DFT results

With AM05, we obtain for the (11-20) surface of LiCrSSe (R3m, rhombohedral) (film 5.4 angstroms in thickness) a calculated bandgap of 0.00 eV.

With DFT (PBE), we obtain for LuBiV₂O₈ (I-4, tetragonal) a calculated bandgap of 2.35 eV.

Calculations on a sheet of WSSe (R3m) (1 layer) with SCAN yield a calculated bandgap of 1.89 eV. Experimentally, WSSe (R3m) has an optical gap of 1.77 eV (film, 1 layer, 295 K, micro-photoluminescence peak).

With r2SCAN meta-GGA, we obtain for TaVO₅ (P2₁/m, monoclinic) a calculated bandgap of 1.85 eV.

With HSE06 hybrid DFT, we obtain for the (010) surface of Hg2ZnTe3 (Imm2) (13.8 Å film) a calculated bandgap of 1.28 eV.

Calculations on the (010) surface of Al5PAs3Sb (Imm2) (8.2 Å film) with PBE+D3(BJ) yield a calculated bandgap of 0.79 eV.

Calculations on the (1 0 0) surface of low cristobalite (SiO₂) (film 7.5 angstroms in thickness) with HSE06@PBE yield a calculated bandgap of 7.61 eV. As measured, bulk SiO2 (phase not stated) has a band gap of 9.0 eV (indirect).

With LDA+SOC, we obtain for the (0001) surface of hcp Ag (P63/mmc) (9.6 Å film) a calculated bandgap of 0.00 eV. As measured, bulk Ag (Fm-3m) has a band gap of 0 eV (a metal, no gap).